First-principles data

crystal  symmetry  system  functional  remark  result  observed
PbTiO2S  P4/mmm  at 2.5 GPa  DFT (PBEsol)  -  lowest optical phonon at the zone centre (negative if imaginary) -258.8 cm⁻¹  -
LiPdGa2  Fm-3m  at 10 GPa  DFT (PBEsol)  -  volume 13.0 Å³ per atom  LiPdGa2 (Fm-3m) at ambient pressure: volume 13.87 Å³/atom (diffraction)
TaVS5  Pm  -  DFT (LDA)  -  density 4.784 g/cm³; mean distance to the nearest neighbour 2.271 Å; lattice constant a 4.539 Å; lattice constant b 4.120 Å; lattice constant c 7.283 Å; β of the conventional cell 91.79 °  -
Na4MgTe2Cl2  I4/mmm  -2.25% uniaxial strain along [110]  SevenNet-l3i5 (machine-learned potential)  -  volume 25.8 Å³ per atom  -
W3MoS3Se5  P3m1  -3.6% biaxial strain in the (0001) plane  PBE+D3(BJ)  -  hole mass (harmonic mean over directions) 1.230 m_e; energy relative to the unstrained cell 42.69 meV/atom; mean in-plane stress, positive in tension -10.58 GPa  -
BaZrTi2O7  Imma  -  DFT (PBEsol)  -  mean electron mass 0.85 electron masses  -
Au2Cu2In3Sn  Pmm2  -  PET-OMat-S (machine-learned potential)  without LO-TO splitting  top optical phonon 162 cm⁻¹  -
ordered Mg0.5Zn0.5O  P3m1  -  DFT (PBE)  -  lowest optical phonon at the zone centre (negative if imaginary) 129.8 cm⁻¹  -
ZrWN2  P-6m2  -  DFT (PBE)  -  energy of formation -0.77 eV per atom  -
Ni2Cu  I4/mmm  -  DFT (PBEsol)  -  energy of formation 0.59 eV per atom  -
Sr3Bi2O8  R-3m  -  WC  doubtful  hole mass (harmonic mean over directions) 2.654 m_e  -
silicon diselenide (SiSe2)  C2  -  PBE+D3  -  hole mass (harmonic mean over directions) 1.001 m_e  -
Ga3PAsBi  Imm2  -  DFT (PBEsol)  -  density 5.937 g/cm³; mean distance to the nearest neighbour 2.476 Å; lattice constant a 4.094 Å; lattice constant b 4.094 Å; lattice constant c 17.49 Å; mean distance from the Ga site to its 4 nearest neighbours 2.517 Å  -
HfSSe  P3m1  -  PET-OMat-S+D3(BJ) (machine-learned potential)  without LO-TO splitting  top optical phonon 305 cm⁻¹  -
InCr2FeO4I4  -  sheet  r2SCAN+rVV10  not the ground state  electron affinity 5.04 eV  -
delta-tungsten mononitride  P-6m2  -  DFT (PBE)  -  density 15.83 g/cm³; mean distance to the nearest neighbour 2.205 Å; lattice constant a 2.869 Å; lattice constant c 2.911 Å; mean distance from the N site to its 6 nearest neighbours 2.205 Å  density 15940 kg/m³ (hexagonal), a = 2.899, c = 2.832 Å (MoC type, hexagonal)